Simulation summary

According to vdW-DF3-opt2, Cs2Hg6S7 (space group P42nm) has an a of 14.066 Å and a length of lattice vector c of 4.186 Å. Measurements on it find a = 13.958, c = 4.159 Å (tetragonal).
According to SCAN, D022 niobium trialuminide has an a of 3.826 Å and a length of lattice vector c of 8.574 Å. In the lab, it shows a = 3.845, c = 8.601 Å (D0_22).
At the rev-vdW-DF2 level, B2 YIr (space group Pm-3m) shows an a of 3.409 Å. Experiment gives it a = 3.4 Å (diffraction).
At the revPBE+D3 level, GdPt (space group Pnma) shows an a of 6.918 Å, a b of 4.510 Å and a length of lattice vector c of 5.537 Å. As measured, it has a = 7.164, b = 4.458, c = 5.574 Å (diffraction, on the paper's own axes).
At the LAK level, A15 vanadium-gallium (space group Pm-3n) shows an a of 4.905 Å. In experiments on it, a = 4.816 Å (A15).
At the vdW-DF2 level, chalcopyrite copper indium disulfide (space group I-42d) shows an a of 5.745 Å and a length of lattice vector c of 11.572 Å. When it is measured, a = 5.524, c = 11.14 Å (300 K, powder X-ray diffraction).
At the revTPSS level, infinite-layer LaNiO2 shows an a of 3.939 Å and a length of lattice vector c of 3.348 Å. Measurements on it find a = 3.958, c = 3.363 Å (infinite-layer tetragonal, 300 K, powder XRD).
At the LAK level, olivine cadmium orthogermanate shows an a of 11.317 Å, a b of 6.680 Å and a length of lattice vector c of 5.269 Å. Experimentally, it has a = 11.12, b = 6.57, c = 5.19 Å (diffraction, on the paper's own axes).
According to DFT-r2SCAN, B2 CuZn has an a of 2.919 Å. In experiments on it, a = 2.94 Å (β', B2, phase below 450 °C).
At the DFT-HSE06 level, C15 yttrium dialuminide shows an a of 7.860 Å. Measurements on it find a = 7.86 Å (MgCu2 type (C15)).
According to optB88-vdW, NiTa2O6 (space group P42/mnm) has an a of 4.758 Å and a length of lattice vector c of 9.121 Å. When it is measured, a = 4.722, c = 9.15 Å (trirutile).
At the RPBE level, Ni2TiIn (space group Fm-3m) shows an a of 6.184 Å. Measurements on it find a = 6.098 Å (X-ray diffraction).
According to B3LYP, spinel manganese thiochromite has an a of 10.268 Å. In the lab, it shows a = 10.129 Å (spinel).
At the PBE+D3 level, beta-K2SO4-type thallous selenate (remark: D3 may have made this false) shows an a of 8.237 Å, a b of 6.229 Å and a length of lattice vector c of 11.304 Å. Experiment gives it a = 7.927, b = 6.086, c = 10.934 Å (291 K, diffraction, on the paper's own axes).
At the DFT-PBEsol level, LaAuSb2 (space group P4/nmm) shows an a of 4.428 Å and a length of lattice vector c of 10.319 Å. Measurements on it find a = 4.436, c = 10.432 Å (diffraction).
According to rVV10, niningerite (magnesium monosulfide) has an a of 5.241 Å. In the lab, MgS (Fm-3m) shows a = 5.19 Å (NaCl, 298 K).